Formula  Space group  observed  Theory  Calculated E_gap [eV]
Ba₃CaMoO₇  P2/m  -  hybrid DFT (HSE06)  2.97
KGe₃TaO₉  P-6c2  -  hybrid DFT (HSE06)  5.56
magnesium niobate (MgNb₂O₆)  R3  MgNb2O6 (Pbcn): optical gap 4.2 eV (single crystal, 15 K, optical absorption edge)  DFT (r2SCAN)  3.87
Sr₂PbMoO₆  Cmc2₁  -  hybrid DFT (HSE06)  2.69
NaCa₂Pd₃H₂  P4/mmm  -  DFT (r2SCAN)  0.00
Mo₂Se₃S  P-6m2  -  hybrid DFT (HSE06)  1.71
SrZnSn  P6₃/mmc  -  DFT (r2SCAN)  0.00
Bi₄SnTe₇  P-3m1  -  rev-vdW-DF2  0.32